Computed values

| Formula | Symmetry | Case | Method | Remark | Result | experiment |
|---|---|---|---|---|---|---|
| 8H-silicon carbide | P63mc | initial space group P63mc, form 1 | PBEsol | - | energy difference ΔE with respect to the zincblende phase -0.78 meV/atom | - |
| ordered Ge0.375Si0.625 | P-4m2 | - | HSE06@PBE | - | calculated band gap 1.0 eV | - |
| ordered GaP0.75As0.25 | P-4m2 | - | HSE06@PBE | - | calculated band gap 2.0 eV | GaP0.75As0.25 (alloy, F-43m): band gap = 2.12 eV (300 K, indirect, single-crystal epitaxial film, optical measurement) |
| Rb6Te2Se | Immm | - | LDA | - | Voigt–Reuss–Hill shear modulus 6.21 GPa; isotropic Young's modulus in the Voigt–Reuss–Hill (VRH) scheme 16.49 GPa; highest Γ-point phonon frequency of the simulation cell 107.0 cm⁻¹; ΔH_mix relative to Rb2Se (Fm-3m) and Rb2Te (Fm-3m) 4.877 meV/atom; polycrystalline Poisson's ratio ν (Hill average) 0.329; longitudinal acoustic velocity (polycrystalline average) 2.627 km/s | - |
| ordered In0.5Al0.5P | P-4m2 | - | LDA | - | hole effective mass (harmonic mean over directions) 0.247 m₀ | - |
| HfVCSi | P4/mmm | in the unit cell of HfZrCSi | r²SCAN | - | electronic DOS in a window of about ±0.2 eV centered on the Fermi energy 0.706 states/eV per atom; average v_F 2.364 10⁵ m/s; spin polarization ratio near the Fermi energy 84.58 %; largest atomic spin magnetic moment 1.366 Bohr magnetons | - |
| tetragonal barium peroxide | - | - | LDA | - | calculated band gap 2.0 eV | - |
| wurtzite GaP | P63mc | - | PBE | - | effective mass of electrons 0.18 m₀ | GaP (F-43m): electron mass = 0.25 m_e (n-type, cyclotron mass, B along [100], pulsed-field cyclotron resonance) |
| silver indium telluride chalcopyrite | - | - | PBEsol | - | ΔH_f -0.2 eV atom⁻¹ | formation enthalpy = -115 kJ/mol (at 298 K, by electromotive force measurements) |
| AlB2-type magnesium diboride | P6/mmm | under biaxial strain of -2.4% in the (11-20) plane | PBEsol | doubtful | ρ(300 K) 5 micro-ohm cm | unstrained MgB2 (P6/mmm): resistivity = 9.6 μΩ cm (polycrystal, 300 K) |
| zirconium diboride | P6/mmm | in the unit cell of TaB2 | PBE | - | ρ_0λ along c 25.27 10⁻¹⁶ Ω m² | - |
| stishovite (SiO2) | P42/mnm | +2% uniaxial strain along [110], other dimensions held | HSE06@PBE | - | calculated smallest direct gap 7.238 eV | unstrained SiO2 (P42/mnm): optical gap = 8.75 eV (single crystal, 290 K, optical absorption threshold) |
| antifluorite sodium oxide | - | -2% [001] uniaxial strain | optB88-vdW | doubtful | hole effective mass (harmonic mean over directions) 1.392 m₀ | - |
| copper | - | - | PBEsol | - | D_calc 9.318 g/cm³; mean nearest-neighbor separation 2.521 angstrom; a-axis length 3.565 angstrom; average distance from the Cu site to its 12 nearest neighbors 2.521 angstrom | density = 8.9 g/cm³ (fcc), a = 3.61 Å (fcc, 298 K) |
| HfWNb2N4 | P-6m2 | - | PET-MAD-S 1.6 (machine-learned potential) | - | bulk modulus 265 GPa | - |
| ZrNbC2 | P4/mmm | superlattice, 1/1 stacking | PBEsol | - | calculated band gap 0.0 eV | - |
| dinickel boride | I4/mcm | - | revPBE | doubtful: it includes the strain energy of another functional's geometry | ΔH_f -0.3 eV atom⁻¹ | formation enthalpy = -63.8 kJ/mol (tetragonal, 298 K) |
| ordered Ga0.5Al0.5N | R-3m | - | revPBE | - | calculated smallest direct gap 2.960 eV | - |
| ordered CuI0.75Cl0.25 | P-43m | - | GFN1-xTB (tight binding) | - | hole effective mass (harmonic mean over directions) 1.100 m₀; ΔH_mix relative to CuI (F-43m) and CuCl (F-43m) 17.68 meV/atom | - |
| vanadium monoxide | Pm-3m | - | PBEsol | - | electronic DOS in a window of about ±0.2 eV centered on the Fermi energy 0.597 states/eV per atom; Voigt–Reuss–Hill shear modulus 163.1 GPa; isotropic Young's modulus in the Voigt–Reuss–Hill (VRH) scheme 410.6 GPa; single-crystal elastic constant C11 622.2 GPa; single-crystal elastic constant C12 113.9 GPa; single-crystal elastic constant C44 120.3 GPa | - |
| AgCuIn2 | P-3m1 | - | WC | - | atomic volume 20 Å³/atom | - |
| NbFe2Al | Fm-3m | in the unit cell of NbRu2Al | LDA | - | largest atomic spin magnetic moment 0.000 Bohr magnetons | - |
| half-Heusler MgAuSn | F-43m | - | LDA | - | ΔH_f -0.5 eV atom⁻¹ | - |
| ScInAlN3 | P3m1 | - | PBEsol | - | hole effective mass (harmonic mean over directions) 0.679 m₀; Voigt–Reuss–Hill shear modulus 128.8 GPa; isotropic Young's modulus in the Voigt–Reuss–Hill (VRH) scheme 321.6 GPa; single-crystal elastic constant C11 407.6 GPa; single-crystal elastic constant C12 132.2 GPa | - |